{"compound": "GaSb3STe5", "space_group": "R3m", "method": "DFT (LDA)", "calculated energy band gap [eV]": 0.00}
{"compound": "Zr₄CSb₂P", "space_group": "P-3m1, no. 164", "method": "DFT-HSE06", "calculated energy band gap [eV]": 0.00}
{"compound": "intermetallic Ba₂AuCu", "space_group": "R3m, no. 160", "system": "uniaxial [1-100] strain of +2.4%", "method": "DFT-HSE06", "calculated energy band gap [eV]": 0.00}
{"compound": "CdZn₅O₆ (cadmium zinc oxide)", "space_group": "P31m, no. 157", "method": "DFT-PBEsol", "calculated energy band gap [eV]": 0.41}
{"compound": "Cs₂ThBrCl₄I", "space_group": "I4mm, no. 107", "method": "HISS", "calculated energy band gap [eV]": 5.47}
{"compound": "Ag2SiS3", "space_group": "Cc", "system": "at 6 GPa", "method": "DFT-HSE06", "calculated energy band gap [eV]": 2.80}
{"compound": "O1-nickel dioxide", "space_group": "P-3m1, no. 164", "system": "uniaxial [1-100] strain of +0.8%", "method": "HSE06+D3", "remark": "doubtful: two programs disagree under rVV10", "calculated energy band gap [eV]": 2.60}
{"compound": "AgBa₂ReO₆ (silver barium rhenium oxide)", "space_group": "Fm-3m, no. 225", "method": "DFT-HSE06", "remark": "doubtful: two programs disagree under PBEsol", "calculated energy band gap [eV]": 2.13}
{"compound": "Cu2HgSnS4", "space_group": "I-42m", "system": "+1.5% biaxial strain in the (001) plane", "measured": "unstrained Cu2HgSnS4 (I-42m): band gap = 0.9 eV (powder, diffuse reflectance)", "method": "DFT-HSE06", "calculated energy band gap [eV]": 0.72}
{"compound": "CsH₂I", "space_group": "Pmmn, no. 59", "system": "biaxially strained by +2.4% in the (001) plane, cell otherwise fixed", "method": "WC", "calculated energy band gap [eV]": 4.38}
{"compound": "Pt₅ZnSe (platinum zinc selenide)", "space_group": "P4/mmm, no. 123", "method": "DFT-HSE06", "calculated energy band gap [eV]": 0.00}
{"compound": "Pb₅SnTe₆ (lead tin telluride)", "space_group": "C2/m, no. 12", "system": "under biaxial strain of +0.75% in the (100) plane", "method": "HISS", "calculated energy band gap [eV]": 0.98}